First-principles data

B3LYP predicts that dithallium tritelluride [Cc, monoclinic] (remark: it relaxed far from the starting structure) has a formation energy per atom of -0.24 eV per atom. Experiment gives Tl2Te3 (C2/c) a formation enthalpy of -90.2 kJ/mol (at 298 K, by electromotive force measurements). vdW-DF-cx, Reuss's bound, as under hydrostatic pressure predicts that hcp zinc [P63/mmc, hexagonal] has a bulk modulus B0 of 67 GPa. Measurements on it find a bulk modulus of 58.84 GPa (298 K). r2SCAN meta-GGA predicts that cubic potassium tantalate (remark: without LO-TO splitting) has a highest optical phonon frequency at Γ of 530 cm^-1. In the lab, it shows a highest zone-centre phonon of 546 cm⁻¹ (single crystal, 300 K, hyper-Raman scattering). RPBE gives rhombohedral bismuth ferrite a formation energy per atom of -1.08 eV per atom. SCAN predicts that Cr3Si [Pm-3n] has a computed bandgap of 0.00 eV. Measurements on Cr3Si (Pm-3n) find a band gap of 0 eV (A15, metallic, no gap). vdW-DF2 gives PrNi5 [P6/mmm] (remark: 4f moments left out) a net magnetic moment μ of 0.24 Bohr magnetons per atom. BLYP gives SnP2S6 [R3, rhombohedral] (remark: it relaxed far from the starting structure) a mean atomic volume of 45.7 A^3/atom. revPBE predicts that D022 VPt3 [I4/mmm] has a lattice parameter a of 3.905 Å and a cell length c of 7.964 Å. As measured, it has a = 3.861, c = 7.824 Å (diffraction). HSE06 hybrid DFT gives anti-La2O3-type Mg3Sb2 a computed smallest direct gap of 1.75 eV. LAK predicts that LuNi2B2C [I4/mmm] has a bulk modulus B0 of 195 GPa. r2SCAN meta-GGA predicts that samarium niobate [C2/c, monoclinic] (r2SCAN-D4 optimized structure) (remark: of the electrons alone, at long wavelengths) has a RI of 2.11 and a Δn of 0.109. revPBE predicts that crednerite CuMnO2 (remark: in its own antiferromagnetic order) has a net magnetic moment μ of 0.00 Bohr magnetons per atom. revPBE gives AuI [P42/ncm] (remark: it relaxed far from the starting structure) a formation energy per atom of -0.15 eV per atom. In the lab, it shows a formation enthalpy of 0.2 kcal/mol (298 K). DFT (PBEsol) predicts that strontium magnesium fluoride [P21, monoclinic] has a computed bandgap of 6.78 eV. AM05 predicts that chalcopyrite-type zinc silicon phosphide has a formation energy per atom of -0.32 eV per atom. In the lab, ZnSiP2 (I-42d) shows a formation enthalpy of -123.9 kJ/mol, or -0.321 eV/atom. r2SCAN+rVV10 gives shandite Co3Sn2S2 a longitudinal acoustic velocity (vL) of 5.28 km/s, a transverse sound velocity of 2.99 km/s and a Debye temperature (ΘD) of 398 K. HSE06+D3 predicts that B1 zirconium nitride has a mean atomic volume of 11.5 A^3/atom. Measurements on it find a volume of 11.99 Å³/atom (diffraction). revPBE predicts that L21 Ni2HfGa has a lattice parameter a of 6.126 Å. In experiments on Ni2HfGa (Fm-3m), a = 6.045 Å (diffraction). DFT (PBEsol) gives Cs2Sb [Pnma, orthorhombic] a mean atomic volume of 46.7 A^3/atom. Experiment gives it a volume of 46.27 Å³/atom (diffraction). PBEsol, Reuss's bound at 300 K, on the crystal relaxed again in that gives Ca3Cr2Si3O12 [Ia-3d] a bulk modulus B0 of 149 GPa. In experiments on it, the bulk modulus is 165.2 GPa (uvarovite). OFR2 predicts that orthorhombic antimony trisulfide has a bulk modulus B0 of 25 GPa. In experiments on it, the bulk modulus is 27.2 GPa (300 K, synchrotron powder XRD). vdW-DF2 gives hedenbergite (CaFeSi2O6) a net magnetic moment μ of 0.40 Bohr magnetons per atom. revPBE+D3 gives EuCdGeS4 [Ama2, orthorhombic] (remark: in its own antiferromagnetic order) a net magnetic moment μ of 0.00 Bohr magnetons per atom. r2SCAN+rVV10 gives ammonium chloride phase III a crystal cohesive energy of 3.28 eV per atom. In the lab, NH4Cl (solid, Pm-3m) shows a cohesive energy of 1779.4 kJ/mol (enthalpy of atomisation at 298 K). r2SCAN meta-GGA gives vacancy-ordered double perovskite rubidium hexabromostannate a computed bandgap of 1.69 eV. r2SCANh gives red bronze KMo3O9 [C2/m] a formation energy per atom of -2.12 eV per atom. r2SCAN+rVV10 gives iridium triarsenide [Im-3, cubic] a lattice parameter a of 8.490 Å. Experiment gives it a = 8.467 Å (skutterudite, 298 K). rVV10 gives sellaite (magnesium fluoride) an elastic stiffness c33 of 197 GPa, an elastic stiffness c44 of 52.1 GPa and an elastic stiffness c66 of 94.0 GPa. Measurements on it find a C33 of 199 GPa (tetragonal, single crystal, 298 K), a C44 of 55.4 GPa (single crystal) and a C66 of 97.8 GPa (single crystal, 298 K, ultrasonic pulse). revPBE predicts that Fe2P-type Pt2Ge [P-62m, hexagonal] has a mean atomic volume of 16.1 A^3/atom. HSE06 hybrid DFT gives monoclinic lithium carbonate an electronic dielectric constant of 2.27. PBE+D3 gives B20 CoSi [P213] an orientation-averaged shear modulus G of 131 GPa, an isotropic Young's modulus of 332 GPa, an isotropic Poisson's ratio of 0.271, an elastic stiffness c11 of 412 GPa, an elastic stiffness c12 of 156 GPa and an elastic stiffness c13 of 156 GPa. As measured, it has a C11 of 345.3 GPa (single crystal, 300 K) and a C12 of 133.2 GPa (single crystal, 6.5 K, sound velocities). DFT (PBE) gives dysprosium oxide [Ia-3, cubic] (remark: 4f levels left out) a computed bandgap of 3.92 eV. When Dy2O3 (Ia-3) is measured, the band gap is 4.8 eV.